formula & space group & system & method & result & experiment \\
\hline
NaCl-type BaO & - & - & HSE06+D3 & calculated minimum direct energy gap 3.16 eV & smallest direct gap 3.98 eV (NaCl type, single crystal, 2 K, direct gap at X point) \\
cubic BaZrO3 & Pm-3m & - & revPBE & bulk modulus K 141 GPa & - \\
Ir1 Sn2 & #225 & - & BEEF-vdW, with its ensemble's spread & E_form -0.2 eV/atom & - \\
rock-salt AgBr & #225 & - & revPBE+D3 & E_form -0.3 eV/atom & formation enthalpy -100.37 kJ/mol (298 K) \\
Co4 Nb2 O9 & #165 & - & DFT-HSE06 & Co spin magnetic moment ms 2.62 μ_B & ordered moment 3 μB (for Co, 4.2 K) \\
rock-salt NaBr & #225 & on the r2SCAN+rVV10 structure & B3LYP & calculated bandgap 5.8 eV & band gap 7.5 eV (NaCl structure) \\
Cd1 Cl2 & #166 & - & PBE0 & atomic volume 29 A^3/atom & volume 24.94 Å³/atom (diffraction) \\
Mn2Mo3O8 & P63mc & - & rev-vdW-DF2 & lattice constant a 5.799 Å; lattice parameter c 10.139 Å & a = 5.798, c = 10.271 Å (single crystal, 300 K, single-crystal X-ray diffraction) \\
tephroite (Mn₂SiO₄) & - & - & rVV10 & longitudinal sound velocity 5.50 km/s; shear sound velocity 2.91 km/s; Debye characteristic temperature 417 K & longitudinal speed of sound 6.988 km/s (olivine, single crystal, 298 K, Hill average of single-crystal constants, resonance), transverse speed of sound 3.636 km/s (olivine, single crystal, 298 K, Hill average of single-crystal constants, resonance), Debye temperature 535.2 K (olivine, single crystal, 298 K, from elastic constants, Hill average of single-crystal constants, resonance) \\
orthorhombic perovskite LaGaO₃ & - & on the r2SCAN structure & G0W0@r²SCAN & calculated bandgap 5.9 eV & band gap 4.4 eV (orthorhombic perovskite) \\
α-MnSO₄ & - & - & DFT-r2SCAN & lattice constant a 5.282 Å; unit-cell edge length b 8.063 Å; lattice parameter c 6.802 Å & a = 5.267, b = 8.046, c = 6.848 Å (diffraction, on the paper's own axes) \\
chalcopyrite CuGaS₂ & - & - & HSE06+D3 & E_form -0.7 eV/atom & - \\